DFT results

* Ga3AsTe3 [R3m], at 1.5 GPa: optB88-vdW density of states within about 0.2 eV of the Fermi energy 0.318 states/eV per atom
* NiIr5 [Cmmm]: MS2 density of states within about 0.2 eV of the Fermi energy 1.262 states/eV per atom
* hexagonal PtNi5 [P-62m]: WC density of states within about 0.2 eV of the Fermi energy 1.830 states/eV per atom, spin polarization near EF -79.99 %, largest single-site spin moment (m_max) 0.724 μ_B
* monoclinic Sn2VS4Te2 [Cm]: r2SCAN+D3(BJ) density of states within about 0.2 eV of the Fermi energy 0.307 states/eV per atom
* VMoP2 [P63/mmc], on the lattice of MnMoP2: LDA (VWN) density of states within about 0.2 eV of the Fermi energy 0.600 states/eV per atom
* SrLa2Cu3Ag3 [P-62m], +1.6% uniaxial strain along [11-20]: LDA density of states within about 0.2 eV of the Fermi energy 0.670 states/eV per atom
* orthorhombic NbAlCo2 [Amm2]: PBEsol density of states within about 0.2 eV of the Fermi energy 0.787 states/eV per atom, spin polarization near EF 1.35 %, largest single-site spin moment (m_max) 0.162 μ_B [observed: NbAlCo2 (Fm-3m): ordered moment = 0.67 μB (for Co)]
* tetragonal Zr2VMnGe2 [P-4m2]: LDA density of states within about 0.2 eV of the Fermi energy 0.594 states/eV per atom, spin polarization near EF 18.57 %, Hill shear modulus 67.52 GPa, Hill-averaged Young's modulus 178.4 GPa, C11 217.8 GPa, C12 171.4 GPa
* cubic FePd7 [Fm-3m]: LDA density of states within about 0.2 eV of the Fermi energy 1.341 states/eV per atom, spin polarization near EF -26.93 %, Hill shear modulus 74.22 GPa, Hill-averaged Young's modulus 200.6 GPa, C11 283.7 GPa, C12 194.7 GPa
* tetragonal PbSnZnSe3 [I4mm]: r2SCAN density of states within about 0.2 eV of the Fermi energy 0.078 states/eV per atom
* CsCl-type CoSi [Pm-3m], -3% isotropic strain within the (001) plane: GW (G0W0@PBEsol) density of states within about 0.2 eV of the Fermi energy 0.576 states/eV per atom, spin polarization near EF -16.82 %
* cubic TiCuFeAl [F-43m]: r2SCAN density of states within about 0.2 eV of the Fermi energy 0.752 states/eV per atom, average Fermi velocity 3.362 10⁵ m/s, Hill shear modulus 75.21 GPa, Hill-averaged Young's modulus 197.2 GPa, C11 228.5 GPa, C12 146.2 GPa